Simulation summary

Formula & Space group & System & Method & Volume per atom [Å^3/atom] & expt. \\
\hline
ordered MnS0.5Se0.5 & P-6m2, no. 187 & at 20 GPa & PET-OMat-S (machine-learned potential) & 12 & - \\
Ge3C & P3m1, no. 156 & - & PET-OMat-S (machine-learned potential) & 18 & - \\
YMg2 & P63/mmc, no. 194 & - & MACE-MPA-0 (machine-learned potential) & 26 & volume 25.65 Å³/atom (diffraction) \\
HfSnGe2O8 & Cm & - & MACE-MPA-0 (machine-learned potential) & 13 & - \\
SrCaTa2O6 & P4/mmm & - & vdW-DF-cx & 13 & - \\
Sr2FeGe2O7 & P-421m & - & PBE+U & 16 & - \\
MgLaLuO4 & I4mm, no. 107 & - & PBEsol & 12 & - \\
HfZr2O6 & P-3m1 & - & rSCAN & 11 & - \\
ordered Si1.5Ge0.5C & Imm2, no. 44 & -3% biaxial strain in the (001) plane & PBEsol & 12 & - \\
Ba2HfZrO6 & P4/mmm, no. 123 & - & MACE-MPA-0 (machine-learned potential) & 15 & - \\
Li4In2GaAs & R-3m, no. 166 & - & MACE-MPA-0 (machine-learned potential) & 18 & - \\
ordered W0.5Mo0.5O3 & P21/m, no. 11 & -1.5% uniaxial strain along [001] & MACE-MPA-0 (machine-learned potential) & 14 & - \\
CsCl-type CsAu & - & - & r2SCAN & 39 & volume 38.60 Å³/atom (293 K, diffraction) \\
SbSeBr & Pnma, no. 62 & - & PBE+D3(BJ) & 28 & - \\
Ba2YNbO6 & Fm-3m & +1% biaxial strain in the (111) plane & PET-OMAD-S (machine-learned potential) & 15 & unstrained Ba2YNbO6 (Fm-3m): volume 14.99 Å³/atom (diffraction) \\
Rb2PtC2 & P-3m1, no. 164 & - & PBE & 27 & volume 26.08 Å³/atom (diffraction) \\
wurtzite GaAs & - & -0.75% uniaxial strain along [0001] & PBEsol & 23 & unstrained GaAs (F-43m): volume 22.59 Å³/atom (diffraction) \\
ilmenite-type SnMnO3 & - & at 5 GPa & PBEsol & 12 & SnMnO3 (R-3) at ambient pressure: volume 12.02 Å³/atom (diffraction) \\
In2SSe2 & P-3m1, no. 164 & -1% biaxial strain in the (0001) plane & PET-OMat-S+D3(BJ) (machine-learned potential) & 24 & - \\
ordered In0.5Ga0.5N & P3m1, no. 156 & at 9 GPa & PBEsol & 13 & - \\
cubic InAs & F-43m, no. 216 & -1% uniaxial strain along [001] & PBEsol & 28 & unstrained InAs (F-43m): volume 27.79 Å³/atom (diffraction) \\
ordered Sn0.5Ge0.25Si0.25 & Pmm2, no. 25 & -0.5% biaxial strain in the (001) plane & LDA & 27 & - \\
Hf3Zr2TiN6 & C2/m, no. 12 & - & r2SCAN & 11 & - \\
pre-perovskite PbTiO3 & I4/m, no. 87 & -1% uniaxial strain along [110] & PBE & 15 & unstrained PbTiO3 (I4/m): volume 14.65 Å³/atom (293 K, diffraction) \\